formula	space group	case	functional	remark	result	observed
VTaC2	P4/mmm	-	DFT (r2SCAN)	-	density of states within about 0.2 eV of the Fermi level 0.481 states/eV per atom; mean Fermi velocity 5.417 10⁵ m/s	-
Ta2CuAl	Pmmm	-	revPBE	-	density of states within about 0.2 eV of the Fermi level 0.528 states/eV per atom	-
Cu2NF	P-4m2	-1.6% biaxial strain in the (001) plane	DFT (PBE)	-	density of states within about 0.2 eV of the Fermi level 0.330 states/eV per atom; mean Fermi velocity 3.421 10⁵ m/s; energy relative to the unstrained cell 2.981 meV/atom; mean in-plane stress, positive in tension -2.223 GPa	-
TiHf2Se3Te3	-	isolated sheet, strained +1.5% along both in-plane axes	DFT (r2SCAN)	doubtful	density of states within about 0.2 eV of the Fermi level 0.149 states/eV per atom	-
MoW2HfN4	P-6m2	uniaxial strain ∥ [0001]: +1.5%	DFT (PBE)	-	density of states within about 0.2 eV of the Fermi level 0.373 states/eV per atom	-
WIrO5	Amm2	-	DFT (PBE)	-	density of states within about 0.2 eV of the Fermi level 0.257 states/eV per atom	-
CoPt2Ni2Si4	P3m1	+1% uniaxial strain along [0001], other dimensions held	DFT (LDA)	-	density of states within about 0.2 eV of the Fermi level 0.481 states/eV per atom; energy relative to the unstrained cell 0.912 meV/atom; uniaxial stress, positive in tension 2.155 GPa	-
Ti2SnSrSe6	P4/mmm	external pressure of 6 GPa	revTPSS	doubtful	density of states within about 0.2 eV of the Fermi level 0.314 states/eV per atom	-
Ta2Si	I4/mcm	-	DFT (r2SCAN)	-	density of states within about 0.2 eV of the Fermi level 0.503 states/eV per atom	-
Hf2CN	R-3m	ε_biax = +2% in the (11-20) plane	revTPSS	-	density of states within about 0.2 eV of the Fermi level 0.231 states/eV per atom; mean Fermi velocity 8.830 10⁵ m/s	-
CoAuGeSi	Pmn21	-3.6% biaxial strain in the (010) plane, other dimensions held	rev-vdW-DF2	-	density of states within about 0.2 eV of the Fermi level 0.334 states/eV per atom	-
WTi2N3	I4/mmm	-	LAK	-	density of states within about 0.2 eV of the Fermi level 0.497 states/eV per atom	-
PtMoTi2Si4	Pm	external pressure of 4 GPa	DFT (PBEsol)	-	density of states within about 0.2 eV of the Fermi level 0.465 states/eV per atom	-
GeSb2S4	R-3m	+1% biaxial strain in the (0001) plane, other dimensions held	rVV10	-	density of states within about 0.2 eV of the Fermi level 0.457 states/eV per atom; energy relative to the unstrained cell 1.871 meV/atom; mean in-plane stress, positive in tension 1.263 GPa	-
Al4Ti3	C2/m	-	DFT (PBE)	-	density of states within about 0.2 eV of the Fermi level 0.744 states/eV per atom	-
CsMn2P2	I4/mmm	-	DFT (PBEsol)	-	density of states within about 0.2 eV of the Fermi level 0.669 states/eV per atom; spin polarisation near the Fermi level -64.38 %; largest spin moment on one atom 1.752 μB	ordered moment 2.94 μB (for Mn, 3.5 K, neutron powder diffraction)
IrSrBa2O6	Fm-3m	-	DFT (PBE)	not the ground state	density of states within about 0.2 eV of the Fermi level 0.374 states/eV per atom; spin polarisation near the Fermi level 27.91 %; largest spin moment on one atom 1.215 μB	-
ordered Sn0.375Si0.125Ge0.5	R3	ε_biax = -1% in the (0001) plane	revTPSS	-	density of states within about 0.2 eV of the Fermi level 0.325 states/eV per atom	-
ordered W0.5Mo0.5Si2	C2/m	-	DFT (PBE)	-	density of states within about 0.2 eV of the Fermi level 0.084 states/eV per atom	-
VTaS5	I4mm	-	DFT (PBEsol)	-	density of states within about 0.2 eV of the Fermi level 0.571 states/eV per atom	-
ordered Mg0.25Hg0.5Zn0.25O	Pmmm	external pressure of 4 GPa	DFT (r2SCAN)	-	density of states within about 0.2 eV of the Fermi level 0.121 states/eV per atom	-
WTiSi4	Amm2	ε_biax = -3.6% in the (001) plane	DFT (PBEsol)	-	density of states within about 0.2 eV of the Fermi level 0.554 states/eV per atom; energy relative to the unstrained cell 31.25 meV/atom; mean in-plane stress, positive in tension -9.225 GPa	-
CuCo	P-6m2	-	DFT (PBEsol)	-	density of states within about 0.2 eV of the Fermi level 1.038 states/eV per atom; mean Fermi velocity 3.083 10⁵ m/s; spin polarisation near the Fermi level -66.67 %; largest spin moment on one atom 1.651 μB	-
NiPtSi2	Pmc2_1	at the lattice parameters of PtPdSi2	DFT (PBE)	-	density of states within about 0.2 eV of the Fermi level 0.313 states/eV per atom	-